Relaxed structures from a DFT study of Cd on Ta's site in Ta3N5 (Cmcm)

They can include metastable forms and reference structures, such as a clean host or a free molecule. Learned potentials proposed many of the starting structures, and made any amorphous part.

A periodic cell (CdN100Ta59, charge +3), relaxed in r2SCAN with forces of up to 0.13 eV/Å left:
160
Lattice="5.8084 -5.1308 10.2984 5.8084 -5.1308 -10.2984 13.553 5.1308 0" pbc="T T T"
Ta 15.499 -1.367 -9.696
N 13.562 -1.943 -9.549
N 5.815 -4.653 -9.099
Ta 9.673 -3.095 -7.701
Ta 13.524 -3.118 -7.744
N 11.618 -2.411 -7.749
N 15.475 -2.441 -7.746
N 5.731 -4.733 -6.408
N 13.554 -4.652 -6.385
N 9.73 -4.628 -6.371
N 15.57 0.474 -6.339
Ta 19.35 -1.468 -6.081
N 9.697 -1.923 -5.955
N 21.32 -1.92 -5.959
N 13.537 -1.98 -5.942
N 17.391 -1.955 -5.928
Ta 9.694 -6.467 -5.752
Ta 15.449 -1.389 -5.793
Ta 7.738 -1.348 -5.76
Ta 11.61 -1.349 -5.78
Ta 13.545 -3.762 -4.546
Ta 9.714 -3.727 -4.532
Ta 17.431 -3.692 -4.522
Cd 5.881 -3.643 -4.546
Ta 15.253 1.361 -4.489
N 15.491 -3.171 -4.39
N 11.638 -3.107 -4.398
N 7.899 -3.017 -4.377
N 19.36 -2.853 -4.378
N 13.473 1.925 -4.411
N 9.681 -5.595 -3.925
N 13.538 -5.608 -3.925
N 11.564 -0.457 -3.931
N 15.21 -0.538 -3.926
N 7.712 -0.425 -3.921
N 17.35 0.374 -3.723
N 18.149 -0.382 -3.463
N 15.585 2.448 -2.744
N 11.615 -7.827 -2.588
Ta 9.691 -7.122 -2.574
Ta 13.549 -7.128 -2.573
N 13.538 -2.751 -2.564
Ta 15.422 -2.065 -2.551
Ta 7.763 -1.976 -2.607
Ta 11.618 -1.989 -2.576
N 11.625 2.504 -2.593
Ta 13.551 3.158 -2.576
N 9.716 -2.654 -2.538
N 17.386 -2.739 -2.545
N 21.3 -2.67 -2.543
N 5.738 -2.57 -2.548
Ta 19.356 -2.111 -2.368
Ta 3.899 -1.798 -2.445
N 19.425 -0.472 -1.283
N 9.689 -5.591 -1.229
N 13.533 -5.61 -1.21
N 17.383 -5.593 -1.216
N 21.334 -5.58 -1.22
N 11.669 -0.452 -1.241
N 15.551 -0.491 -1.246
N 3.875 -0.414 -1.177
N 7.772 -0.44 -1.239
N 9.699 -8.271 -0.759
N 13.552 -8.266 -0.757
N 7.733 -3.134 -0.802
N 9.694 1.997 -0.788
N 13.599 1.99 -0.823
N 15.461 -3.153 -0.72
N 19.358 -3.196 -0.744
N 3.86 -3.14 -0.746
N 11.614 -3.131 -0.742
Ta 11.632 1.399 -0.653
Ta 11.636 -8.857 -0.607
Ta 13.519 -3.767 -0.598
Ta 17.367 -3.773 -0.586
Ta 5.811 -3.707 -0.643
Ta 9.678 -3.731 -0.637
Ta 21.359 -3.749 -0.585
Ta 15.524 1.347 -0.617
Ta 7.749 1.408 -0.641
Ta 9.681 -6.46 0.608
Ta 13.527 -6.482 0.646
Ta 17.435 -6.486 0.638
Ta 11.632 -1.352 0.601
Ta 15.495 -1.379 0.623
Ta 7.743 -1.331 0.582
Ta 13.562 3.775 0.553
N 5.812 -1.971 0.733
N 9.678 -1.932 0.731
Ta 3.873 -1.352 0.683
Ta 19.381 -1.351 0.674
N 11.633 3.173 0.739
N 11.604 -7.102 0.771
N 15.479 -7.091 0.764
N 17.445 -1.955 0.768
N 21.304 -1.963 0.759
N 13.559 -1.945 0.767
N 15.492 3.18 0.765
N 5.817 -4.63 1.192
N 9.676 -4.61 1.22
N 13.515 -4.634 1.244
N 17.415 -4.634 1.246
N 21.313 -4.648 1.243
N 3.874 0.501 1.24
N 7.716 0.504 1.205
N 11.597 0.506 1.195
N 15.503 0.495 1.2
N 9.667 -7.554 2.548
Ta 9.683 -3.041 2.529
Ta 11.547 1.988 2.54
Ta 15.558 2.013 2.548
N 13.55 2.684 2.52
Ta 11.611 -8.28 2.595
N 13.537 -7.576 2.584
Ta 5.85 -3.1 2.563
Ta 13.544 -3.079 2.588
Ta 17.417 -3.078 2.588
Ta 21.328 -3.146 2.599
N 3.901 -2.432 2.553
N 7.746 -2.383 2.562
N 11.614 -2.38 2.567
N 15.493 -2.393 2.58
N 19.396 -2.4 2.58
N 5.871 -4.643 3.899
N 9.641 -4.564 3.882
N 13.583 -4.603 3.932
N 17.405 -4.612 3.924
N 11.597 0.513 3.924
N 15.482 0.539 3.927
N 11.578 -6.986 4.311
Ta 9.69 -6.367 4.348
N 5.81 -1.988 4.386
N 9.681 -1.994 4.42
N 13.545 -1.912 4.377
N 17.433 -1.91 4.386
N 21.362 -2.052 4.498
Ta 7.746 -1.363 4.532
Ta 11.619 -1.326 4.544
Ta 15.477 -1.311 4.536
Ta 19.378 -1.34 4.503
Ta 17.33 -3.758 5.755
Ta 5.81 -3.742 5.768
Ta 9.676 -3.734 5.799
Ta 13.532 -3.727 5.755
Ta 15.472 1.452 5.768
N 7.742 -3.166 5.918
N 3.854 -3.146 5.91
N 11.605 -3.133 5.916
N 15.46 -3.09 5.908
N 9.692 -5.701 6.262
N 19.354 -0.485 6.339
N 11.68 -0.43 6.376
N 15.416 -0.404 6.373
N 9.676 -2.699 7.721
N 13.547 -2.639 7.729
Ta 11.623 -1.974 7.718
Ta 15.479 -1.955 7.717
N 19.396 -0.456 9.035
N 11.618 -3.123 9.535
Ta 9.687 -3.657 9.739

A periodic cell (CdN100Ta59, charge -2, atomic moments summing to 0.7 μB), relaxed in r2SCAN:
160
Lattice="5.8084 -5.1308 10.2984 5.8084 -5.1308 -10.2984 13.553 5.1308 0" pbc="T T T"
Ta 15.49 -1.368 -9.686
N 13.556 -1.969 -9.553
N 5.805 -4.647 -9.097
Ta 9.688 -3.109 -7.734
Ta 13.557 -3.112 -7.737
N 11.63 -2.426 -7.742
N 15.487 -2.427 -7.74
N 5.806 -4.736 -6.64
N 9.687 -4.645 -6.386
N 13.55 -4.647 -6.385
N 15.479 0.487 -6.388
N 9.705 -1.954 -5.947
N 13.565 -1.969 -5.924
N 17.424 -1.998 -5.929
N 21.298 -1.997 -5.931
Ta 9.67 -6.494 -5.775
Ta 7.747 -1.398 -5.752
Ta 11.629 -1.368 -5.775
Ta 15.501 -1.361 -5.773
Ta 19.361 -1.36 -5.804
Ta 13.56 -3.759 -4.543
Ta 17.43 -3.783 -4.548
Ta 9.688 -3.742 -4.538
Ta 15.485 1.388 -4.541
Cd 5.808 -3.805 -4.446
N 19.363 -3.297 -4.388
N 15.486 -3.159 -4.4
N 11.634 -3.141 -4.397
N 3.754 -3.046 -4.379
N 7.862 -3.047 -4.38
N 13.54 1.991 -4.397
N 19.363 -0.72 -3.995
N 9.658 -5.613 -3.935
N 13.547 -5.612 -3.935
N 7.741 -0.458 -3.912
N 11.628 -0.48 -3.929
N 15.516 -0.483 -3.934
N 11.614 -7.83 -2.579
Ta 9.678 -7.149 -2.593
Ta 13.557 -7.148 -2.584
N 13.564 -2.71 -2.577
N 17.417 -2.742 -2.58
N 21.307 -2.739 -2.58
Ta 19.363 -2.066 -2.591
Ta 3.866 -2.015 -2.59
Ta 7.755 -2.017 -2.591
Ta 11.628 -2.021 -2.576
Ta 15.497 -2.021 -2.594
N 11.61 2.411 -2.578
Ta 13.548 3.112 -2.578
N 9.72 -2.708 -2.545
N 15.45 2.423 -2.545
N 5.808 -2.549 -2.426
N 19.357 -0.483 -1.257
N 9.681 -5.615 -1.24
N 13.563 -5.614 -1.239
N 17.429 -5.621 -1.238
N 21.306 -5.619 -1.237
N 3.821 -0.476 -1.225
N 7.797 -0.476 -1.223
N 11.626 -0.489 -1.231
N 15.477 -0.489 -1.239
N 9.681 -8.29 -0.767
N 13.551 -8.287 -0.769
N 3.852 -3.169 -0.757
N 7.764 -3.168 -0.757
N 11.635 -3.164 -0.752
N 15.492 -3.161 -0.765
N 19.36 -3.184 -0.75
N 9.68 1.972 -0.764
Ta 5.808 -3.741 -0.665
N 13.535 1.971 -0.749
Ta 11.613 -8.893 -0.63
Ta 9.69 -3.765 -0.632
Ta 13.562 -3.766 -0.624
Ta 17.424 -3.77 -0.631
Ta 21.3 -3.767 -0.631
Ta 7.75 1.366 -0.626
Ta 11.611 1.361 -0.622
Ta 15.48 1.365 -0.633
Ta 9.671 -6.499 0.609
Ta 13.561 -6.503 0.612
Ta 17.43 -6.504 0.607
Ta 3.866 -1.37 0.606
Ta 7.751 -1.372 0.604
Ta 11.619 -1.383 0.614
Ta 15.488 -1.374 0.606
Ta 19.355 -1.353 0.593
Ta 13.548 3.751 0.612
N 11.617 -7.088 0.732
N 15.498 -7.101 0.742
N 5.809 -1.961 0.741
N 17.423 -1.973 0.744
N 21.286 -1.967 0.736
N 9.686 -1.975 0.758
N 13.556 -1.974 0.761
N 11.611 3.158 0.757
N 15.483 3.159 0.756
N 9.684 -4.654 1.22
N 13.564 -4.653 1.218
N 17.42 -4.656 1.218
N 5.803 -4.645 1.213
N 21.296 -4.65 1.217
N 3.882 0.483 1.219
N 7.74 0.482 1.221
N 11.598 0.469 1.215
N 15.489 0.471 1.214
N 9.657 -7.545 2.548
Ta 5.799 -3.114 2.549
N 13.55 2.625 2.534
Ta 11.612 -8.188 2.561
N 13.575 -7.545 2.55
Ta 9.672 -3.126 2.572
Ta 13.555 -3.125 2.577
Ta 17.426 -3.116 2.558
Ta 21.285 -3.106 2.56
N 11.616 -2.451 2.568
N 3.874 -2.43 2.557
N 7.741 -2.432 2.563
N 15.491 -2.439 2.562
N 19.351 -2.424 2.552
Ta 11.611 2.002 2.564
Ta 15.487 2.003 2.56
N 5.796 -4.643 3.912
N 9.652 -4.647 3.923
N 13.574 -4.648 3.923
N 17.441 -4.648 3.914
N 11.593 0.464 3.906
N 15.514 0.465 3.907
N 11.616 -7.036 4.282
N 21.273 -1.955 4.349
N 5.802 -1.963 4.373
N 9.672 -1.96 4.37
N 13.552 -1.957 4.373
N 17.423 -1.977 4.37
Ta 9.676 -6.527 4.546
Ta 7.735 -1.368 4.52
Ta 11.607 -1.381 4.52
Ta 15.491 -1.379 4.52
Ta 19.353 -1.365 4.521
Ta 9.674 -3.766 5.746
Ta 13.554 -3.769 5.748
Ta 5.804 -3.76 5.75
Ta 17.427 -3.764 5.757
Ta 15.489 1.35 5.75
N 3.879 -3.157 5.899
N 7.739 -3.155 5.9
N 11.614 -3.168 5.899
N 15.49 -3.168 5.9
N 9.682 -5.587 6.385
N 11.585 -0.502 6.362
N 15.524 -0.501 6.363
N 19.356 -0.477 6.367
N 9.676 -2.694 7.718
N 13.554 -2.694 7.718
Ta 11.617 -2.028 7.712
Ta 15.492 -2.025 7.714
N 19.353 -0.485 9.063
N 11.618 -3.171 9.526
Ta 9.677 -3.764 9.672

A periodic cell (CdN100Ta59, atomic moments summing to 0.7 μB), relaxed in r2SCAN with forces of up to 0.24 eV/Å left:
160
Lattice="5.8084 -5.1308 10.2984 5.8084 -5.1308 -10.2984 13.553 5.1308 0" pbc="T T T"
Ta 15.475 -1.363 -9.673
N 13.548 -1.965 -9.55
N 5.796 -4.932 -8.428
Ta 9.694 -3.094 -7.729
Ta 13.548 -3.111 -7.736
N 11.62 -2.416 -7.74
N 15.463 -2.417 -7.735
N 5.797 -4.913 -7.073
N 9.69 -4.635 -6.391
N 13.543 -4.644 -6.385
N 15.47 0.503 -6.378
N 21.314 -1.987 -5.952
N 13.554 -1.966 -5.92
N 17.402 -1.989 -5.949
N 9.702 -1.949 -5.941
Ta 9.683 -6.486 -5.796
Ta 11.627 -1.358 -5.767
Ta 15.483 -1.354 -5.779
Ta 19.356 -1.532 -5.726
Ta 7.753 -1.382 -5.735
Ta 13.551 -3.751 -4.547
Ta 17.394 -3.797 -4.547
Ta 9.686 -3.732 -4.54
N 19.36 -3.252 -4.476
Ta 15.476 1.39 -4.525
Cd 5.805 -3.763 -4.439
N 15.48 -3.156 -4.406
N 11.632 -3.136 -4.395
N 3.742 -3.05 -4.356
N 7.862 -3.044 -4.371
N 13.537 2.027 -4.347
N 19.344 -0.659 -4.051
N 9.637 -5.608 -3.944
N 13.571 -5.606 -3.939
N 11.629 -0.473 -3.921
N 15.496 -0.481 -3.933
N 7.754 -0.449 -3.902
N 11.609 -7.803 -2.579
Ta 9.599 -7.112 -2.616
Ta 13.627 -7.117 -2.601
N 13.566 -2.714 -2.577
N 17.423 -2.726 -2.604
N 21.272 -2.7 -2.612
Ta 3.86 -2.004 -2.577
Ta 7.765 -2.011 -2.582
Ta 11.632 -2.019 -2.575
Ta 15.493 -2.015 -2.595
Ta 19.339 -1.998 -2.617
Ta 13.543 3.169 -2.57
N 9.726 -2.709 -2.538
N 11.623 2.441 -2.549
N 15.432 2.461 -2.513
N 5.811 -2.532 -2.402
N 19.352 -0.466 -1.269
N 9.667 -5.615 -1.236
N 13.575 -5.612 -1.234
N 17.439 -5.613 -1.234
N 21.279 -5.614 -1.229
N 3.834 -0.47 -1.212
N 7.808 -0.475 -1.214
N 11.629 -0.489 -1.23
N 15.479 -0.485 -1.241
Ta 11.604 -8.734 -0.855
N 9.645 -8.297 -0.791
N 13.568 -8.296 -0.784
N 3.852 -3.163 -0.75
N 11.643 -3.162 -0.75
N 15.499 -3.156 -0.768
N 19.354 -3.162 -0.779
N 9.675 1.974 -0.758
Ta 5.817 -3.71 -0.677
N 7.776 -3.167 -0.748
N 13.532 1.989 -0.7
Ta 9.701 -3.758 -0.629
Ta 13.567 -3.761 -0.621
Ta 17.433 -3.759 -0.631
Ta 21.269 -3.764 -0.627
Ta 11.588 1.349 -0.619
Ta 7.746 1.364 -0.619
Ta 15.499 1.359 -0.634
Ta 9.646 -6.51 0.599
Ta 13.578 -6.512 0.603
Ta 17.433 -6.491 0.609
Ta 3.874 -1.365 0.619
Ta 7.765 -1.37 0.611
Ta 11.626 -1.392 0.616
Ta 15.492 -1.382 0.605
Ta 19.346 -1.338 0.58
Ta 13.543 3.609 0.615
N 11.61 -7.243 0.683
N 15.492 -7.085 0.744
N 5.82 -1.962 0.742
N 17.428 -1.971 0.747
N 21.281 -1.954 0.741
N 9.694 -1.988 0.762
N 13.563 -1.983 0.763
N 11.586 3.151 0.778
N 15.501 3.158 0.778
N 9.726 -4.675 1.224
N 13.534 -4.669 1.222
N 5.802 -4.644 1.22
N 17.431 -4.644 1.22
N 21.287 -4.634 1.219
N 3.881 0.494 1.223
N 7.74 0.483 1.226
N 11.573 0.46 1.212
N 15.511 0.464 1.209
Ta 5.812 -3.118 2.533
N 13.547 2.507 2.535
Ta 11.607 -8.091 2.588
N 9.653 -7.519 2.558
N 13.566 -7.521 2.555
Ta 9.681 -3.133 2.571
Ta 13.559 -3.13 2.579
Ta 17.432 -3.113 2.565
Ta 21.269 -3.092 2.571
N 11.623 -2.452 2.571
N 3.896 -2.423 2.562
N 7.749 -2.436 2.567
N 15.497 -2.438 2.568
N 19.352 -2.407 2.569
Ta 11.585 1.98 2.565
Ta 15.506 1.982 2.556
N 5.801 -4.651 3.926
N 9.648 -4.648 3.929
N 13.582 -4.643 3.931
N 17.449 -4.636 3.928
N 11.554 0.456 3.916
N 15.553 0.457 3.915
N 11.611 -7.038 4.323
N 5.811 -1.961 4.381
N 9.677 -1.968 4.37
N 13.558 -1.957 4.375
N 17.429 -1.978 4.385
N 21.269 -1.951 4.368
Ta 7.743 -1.363 4.509
Ta 11.612 -1.392 4.518
Ta 15.496 -1.392 4.521
Ta 19.351 -1.377 4.542
Ta 9.665 -6.515 4.567
Ta 9.681 -3.761 5.743
Ta 5.813 -3.746 5.706
Ta 15.515 1.333 5.742
Ta 13.559 -3.76 5.757
Ta 17.427 -3.757 5.771
N 3.884 -3.155 5.905
N 11.619 -3.162 5.904
N 15.499 -3.157 5.913
N 7.741 -3.15 5.914
N 9.676 -5.577 6.397
N 11.609 -0.497 6.369
N 15.51 -0.492 6.373
N 19.358 -0.445 6.414
N 9.695 -2.669 7.715
N 13.562 -2.692 7.722
Ta 11.641 -2.018 7.722
Ta 15.494 -2.016 7.731
N 19.346 -0.415 9.259
N 11.619 -3.162 9.53
Ta 9.689 -3.766 9.68

A periodic cell (CdN100Ta59, charge +2, atomic moments summing to 0.7 μB), relaxed in r2SCAN with forces of up to 0.39 eV/Å left:
160
Lattice="5.8084 -5.1308 10.2984 5.8084 -5.1308 -10.2984 13.553 5.1308 0" pbc="T T T"
Ta 15.502 -1.368 -9.693
N 13.565 -1.953 -9.546
N 5.808 -4.654 -9.108
Ta 9.677 -3.106 -7.698
Ta 13.529 -3.125 -7.741
N 15.477 -2.452 -7.748
N 11.618 -2.424 -7.746
N 5.757 -4.735 -6.436
N 13.555 -4.669 -6.382
N 9.725 -4.639 -6.367
N 15.589 0.462 -6.333
Ta 19.342 -1.457 -6.041
N 13.534 -2 -5.943
N 17.39 -1.976 -5.924
N 9.701 -1.94 -5.945
N 21.311 -1.928 -5.933
Ta 7.741 -1.36 -5.752
Ta 11.617 -1.363 -5.772
Ta 15.449 -1.399 -5.786
Ta 9.69 -6.478 -5.744
Ta 13.547 -3.777 -4.545
Ta 9.707 -3.735 -4.528
Ta 17.428 -3.72 -4.519
Cd 5.845 -3.645 -4.537
Ta 15.329 1.317 -4.451
N 15.489 -3.187 -4.394
N 11.638 -3.124 -4.389
N 7.886 -3.035 -4.368
N 19.35 -2.921 -4.377
N 13.522 1.904 -4.391
N 9.676 -5.604 -3.919
N 13.541 -5.622 -3.921
N 15.162 -0.569 -3.94
N 11.583 -0.472 -3.925
N 7.729 -0.437 -3.914
N 17.438 0.401 -3.706
N 18.255 -0.436 -3.55
N 15.594 2.448 -2.711
N 11.613 -7.831 -2.585
Ta 9.674 -7.133 -2.574
Ta 13.549 -7.143 -2.569
N 13.545 -2.767 -2.558
N 21.28 -2.663 -2.552
Ta 15.428 -2.066 -2.561
Ta 7.768 -1.988 -2.598
Ta 11.625 -2.005 -2.572
N 11.638 2.486 -2.588
Ta 13.572 3.139 -2.578
N 17.371 -2.803 -2.539
N 9.722 -2.67 -2.533
N 5.755 -2.557 -2.508
Ta 19.306 -2.072 -2.417
Ta 3.91 -1.812 -2.43
N 19.436 -0.463 -1.263
N 9.689 -5.599 -1.226
N 13.541 -5.619 -1.209
N 17.393 -5.611 -1.212
N 21.326 -5.588 -1.22
N 7.783 -0.451 -1.231
N 11.672 -0.465 -1.235
N 15.555 -0.5 -1.24
N 3.873 -0.423 -1.167
N 9.686 -8.282 -0.764
N 13.552 -8.278 -0.755
N 19.349 -3.172 -0.759
N 7.746 -3.138 -0.783
N 9.703 1.986 -0.781
N 13.604 1.98 -0.811
N 15.467 -3.158 -0.71
N 3.866 -3.14 -0.721
N 11.622 -3.14 -0.734
Ta 11.628 -8.865 -0.614
Ta 13.532 -3.776 -0.595
Ta 17.378 -3.779 -0.595
Ta 5.821 -3.714 -0.637
Ta 9.687 -3.742 -0.628
Ta 21.333 -3.746 -0.596
Ta 15.531 1.339 -0.614
Ta 7.757 1.397 -0.634
Ta 11.641 1.387 -0.645
Ta 9.682 -6.475 0.609
Ta 13.528 -6.492 0.648
Ta 17.439 -6.491 0.641
Ta 11.641 -1.362 0.609
Ta 15.505 -1.387 0.627
Ta 7.749 -1.343 0.592
Ta 13.565 3.773 0.557
N 9.686 -1.94 0.744
Ta 3.872 -1.365 0.697
Ta 19.387 -1.354 0.659
N 11.637 3.166 0.745
N 11.606 -7.107 0.761
N 15.483 -7.099 0.764
N 5.816 -1.968 0.755
N 13.566 -1.955 0.777
N 17.45 -1.966 0.777
N 21.305 -1.972 0.763
N 15.491 3.171 0.779
N 21.3 -4.651 1.239
N 5.812 -4.636 1.208
N 9.683 -4.624 1.227
N 13.525 -4.644 1.249
N 3.873 0.493 1.247
N 7.724 0.494 1.211
N 11.613 0.497 1.202
N 15.503 0.488 1.21
N 17.425 -4.645 1.253
N 9.671 -7.564 2.549
Ta 9.689 -3.055 2.536
Ta 11.616 -8.291 2.599
N 13.544 -7.581 2.583
Ta 21.331 -3.159 2.61
Ta 5.848 -3.113 2.572
Ta 13.557 -3.091 2.594
Ta 17.434 -3.091 2.594
N 3.895 -2.441 2.568
N 7.751 -2.399 2.571
N 11.623 -2.399 2.574
N 15.506 -2.408 2.588
N 19.405 -2.411 2.588
Ta 11.555 1.985 2.553
Ta 15.541 2.005 2.567
N 13.549 2.693 2.551
N 5.881 -4.659 3.911
N 9.637 -4.577 3.889
N 13.599 -4.616 3.937
N 17.428 -4.627 3.931
N 11.597 0.49 3.922
N 15.486 0.522 3.935
N 11.59 -6.979 4.303
Ta 9.699 -6.381 4.355
N 5.809 -1.996 4.396
N 9.685 -2.009 4.426
N 13.559 -1.926 4.387
N 17.453 -1.93 4.4
N 21.375 -2.064 4.499
Ta 7.747 -1.378 4.537
Ta 19.406 -1.363 4.514
Ta 11.626 -1.348 4.544
Ta 15.497 -1.329 4.541
Ta 5.81 -3.755 5.774
Ta 17.37 -3.767 5.766
Ta 9.683 -3.749 5.807
Ta 13.55 -3.738 5.76
Ta 15.468 1.437 5.785
N 3.855 -3.159 5.917
N 7.745 -3.181 5.924
N 11.615 -3.156 5.92
N 15.482 -3.112 5.915
N 9.703 -5.713 6.271
N 19.363 -0.497 6.349
N 11.674 -0.458 6.377
N 15.437 -0.425 6.378
N 9.68 -2.713 7.725
N 13.558 -2.653 7.732
Ta 11.629 -1.995 7.724
Ta 15.494 -1.973 7.722
N 19.4 -0.468 9.039
N 11.623 -3.143 9.539
Ta 9.688 -3.668 9.745

A periodic cell (CdN50Ta29, charge -1), relaxed in r2SCAN with forces of up to 0.23 eV/Å left:
80
Lattice="0 -10.2616 0 0 0 10.2984 -9.6807 -5.1308 0" pbc="T T T"
Ta -7.725 -11.648 0.612
Ta -3.871 -11.618 0.612
Ta -9.679 -6.485 0.62
Ta -5.806 -6.487 0.615
Ta -1.95 -6.514 0.612
N -5.805 -12.232 0.734
N -7.744 -7.083 0.743
N -3.88 -7.097 0.737
N -0.003 -7.096 0.716
N -1.944 -1.953 0.741
N -7.697 -9.807 1.231
N -3.881 -9.769 1.213
N -0.006 -9.775 1.16
N -1.997 -4.675 1.23
N -5.814 -4.638 1.214
N -7.73 -12.673 2.548
Ta -7.7 -8.271 2.545
N -5.799 -7.564 2.53
N -1.957 -7.554 2.548
N -0.006 -2.505 2.459
N -3.893 -2.424 2.532
Ta -3.882 -8.23 2.563
Ta -0.015 -8.183 2.589
Ta -5.827 -3.099 2.573
Ta -2.005 -3.139 2.55
N -9.669 -14.874 3.801
N -7.692 -9.754 3.933
N -3.886 -9.754 3.911
N -5.798 -4.623 3.91
N -1.995 -4.624 3.93
N -0.005 -6.923 4.215
Ta 0.001 -1.298 4.15
N -7.736 -7.063 4.278
N -1.953 -1.942 4.285
N -5.796 -12.211 4.366
N -3.892 -7.073 4.357
Ta -3.868 -11.594 4.515
Ta -5.814 -6.459 4.519
Ta -7.778 -11.646 4.558
Ta -1.908 -6.515 4.562
Ta -7.711 -8.85 5.725
Ta -1.974 -3.716 5.722
Ta -3.856 -8.85 5.758
Ta -5.833 -3.715 5.769
N -7.689 -13.324 5.903
N -5.832 -8.267 5.894
N -1.999 -8.193 5.903
N -9.679 -8.031 5.908
N -3.85 -3.136 5.897
Cd -0.005 -9.183 5.989
N -0.011 -1.358 6.121
N -7.832 -10.678 6.379
N -3.832 -10.726 6.358
N -5.851 -5.595 6.357
N -1.849 -5.547 6.378
N -5.779 -12.944 7.72
Ta -7.752 -12.257 7.693
Ta -3.851 -12.263 7.726
N -3.904 -7.812 7.727
Ta -5.816 -7.132 7.731
Ta -1.92 -7.123 7.695
N -7.732 -7.884 7.778
N -1.948 -2.752 7.772
N -0.002 -7.684 7.852
Ta -9.674 -7.245 7.947
N -9.679 -5.6 8.977
N -7.682 -10.743 9.068
N -3.862 -10.734 9.057
N -5.816 -5.605 9.059
N -1.995 -5.612 9.069
N -7.732 -13.422 9.519
N -1.953 -8.295 9.519
N -5.799 -8.279 9.554
N -0.003 -3.249 9.639
N -3.888 -3.148 9.551
Ta -7.702 -8.917 9.684
Ta -3.877 -8.88 9.665
Ta -0.008 -8.831 9.657
Ta -1.992 -3.786 9.685
Ta -5.818 -3.749 9.668

A periodic cell (CdN50Ta29, charge +3), relaxed in HSE06 with forces of up to 0.59 eV/Å left:
80
Lattice="0 -10.2616 0 0 0 10.2984 -9.6807 -5.1308 0" pbc="T T T"
Ta -7.736 -11.629 0.599
Ta -3.873 -11.631 0.6
Ta -9.605 -6.478 0.602
Ta -5.744 -6.479 0.607
N -5.808 -12.243 0.745
N -7.684 -7.098 0.747
Ta -1.926 -6.519 0.677
N -1.896 -1.968 0.719
N -9.666 -12.255 0.751
N -3.841 -7.118 0.779
N -9.659 -14.908 1.149
N -7.679 -9.774 1.205
N -3.855 -9.784 1.214
N -5.823 -4.65 1.204
N -1.992 -4.639 1.226
Ta -7.618 -8.261 2.544
N -1.919 -7.553 2.547
N -9.648 -7.543 2.494
Ta -5.828 -3.114 2.549
Ta -2.003 -3.091 2.509
N -3.867 -2.422 2.527
Ta -9.665 -13.419 2.587
N -7.748 -12.716 2.568
Ta -3.823 -8.291 2.613
N -5.733 -7.588 2.585
N -0.044 -9.872 3.878
N -7.695 -9.731 3.935
N -5.698 -4.645 3.906
N -1.891 -4.559 3.888
N -3.776 -9.788 3.961
Ta -9.648 -6.597 4.202
N -5.785 -12.231 4.311
N -7.69 -7.047 4.323
N -0.014 -6.994 4.283
Ta -1.89 -6.345 4.385
N -1.943 -2.01 4.375
Ta -7.738 -11.613 4.527
Ta -3.887 -11.641 4.508
N -3.779 -7.182 4.482
Ta -5.755 -6.46 4.505
Cd -9.533 -13.894 5.717
Ta -7.827 -8.842 5.729
Ta -5.76 -3.74 5.748
Ta -4.108 -8.891 5.805
Ta -1.914 -3.675 5.794
N -7.544 -13.237 5.911
N -5.886 -8.334 5.899
N -9.674 -7.982 5.915
N -3.826 -3.146 5.915
N -1.879 -5.662 6.264
N -5.826 -5.621 6.332
N -4.115 -10.788 6.359
N -7.894 -10.665 6.359
N -1.965 -9.879 6.568
N -1.187 -10.622 6.815
N -3.759 -7.801 7.538
Ta -3.916 -12.291 7.739
Ta -7.739 -12.221 7.683
N -7.694 -7.765 7.748
N -0.048 -7.694 7.734
Ta -5.768 -7.084 7.739
N -1.94 -2.759 7.748
N -5.783 -12.971 7.759
Ta -1.883 -6.921 7.836
Ta -9.632 -7.236 7.922
N -9.592 -5.604 8.999
N -7.653 -10.72 9.074
N -3.793 -10.745 9.067
N -5.739 -5.601 9.071
N -1.884 -5.558 9.124
N -7.75 -13.381 9.492
N -9.631 -8.32 9.533
N -5.716 -8.275 9.488
N -1.929 -8.246 9.545
N -3.877 -3.151 9.567
Ta -9.669 -13.954 9.659
Ta -7.621 -8.893 9.675
Ta -3.811 -8.908 9.714
Ta -5.825 -3.731 9.675
Ta -1.977 -3.692 9.728
